First-principles data

formula, symmetry, system, functional, remark, cell volume per atom [Å3/atom], expt.
monoclinic Sn2SiSe3S, "Cm, No. 8", "Cm site ordering, fraction of unlike pairs = 33%", r2SCAN meta-GGA, -, 30, -
cubic intermetallic HfPd7, "Fm-3m, No. 225", under 3 GPa, LAK, -, 16, -
cubic palladium selenide (PdSe2), "Pa-3, No. 205", under 4 GPa, SG4, -, 18, PdSe2 (Pbca) at ambient pressure: volume = 21.20 Å³/atom (diffraction)
monoclinic gallium niobium oxide (GaNbO4), "C2/m, No. 12", -, r2SCAN meta-GGA, -, 12, GaNbO4 (C2): volume = 12.59 Å³/atom (diffraction)
tetragonal barium ruthenium tin oxide (BaRu2SnO6), "P4/mmm, No. 123", -, DFT (PBEsol), doubtful, 12, -
orthorhombic Mn2Co2PdPt5Ni6, "Fmm2, No. 42", -, PET-OMat-S (machine-learned potential), -, 13, -
Sc2SnTe, I-42d, -, r2SCAN meta-GGA, -, 36, -
open-framework Si (Si24), "Cmcm, No. 63", uniaxial strain ∥ [001]: +1.6%, PET-OMat-S (machine-learned potential), -, 22, "unstrained Si (Fd-3m): volume = 20.02 Å³/atom (298 K, diffraction)"
triclinic Pb4Cd2O4BrCl3, "P1, No. 1", -1.5% (010) biaxial strain, rVV10, -, 22, -
tetragonal sodium aluminum silicide (NaAlSi), "P4/nmm, No. 129", -, PBEsol+D3(BJ), -, 20, volume = 21.03 Å³/atom (diffraction)
orthorhombic CoGeO3, "Cmcm, No. 63", -, DFT (PBEsol), not the ground state, 9, CoGeO3 (C2/c): volume = 11.11 Å³/atom (diffraction)
orthorhombic AlB7N8, "Imm2, No. 44", -, GFN1-xTB (tight binding), doubtful: it relaxed to a cell whose proportions differ from the given one's by over 8%, 11, -
La2GaAl2Sn, Imm2, -, PET-MAD-S 1.6 (machine-learned potential), -, 26, -
hexagonal tungsten selenide (WSe2), "P-6m2, No. 187", -, rev-vdW-DF2, -, 22, WSe2 (P63/mmc): volume = 20.26 Å³/atom (diffraction)
tetragonal nickel manganese antimonide (Ni5Mn2Sb), "I4/mmm, No. 139", -, r2SCAN meta-GGA, -, 12, -
tetragonal intermetallic FeCo5Ga2, "I4/mmm, No. 139", -, MACE-MPA-0 (machine-learned potential), -, 12, -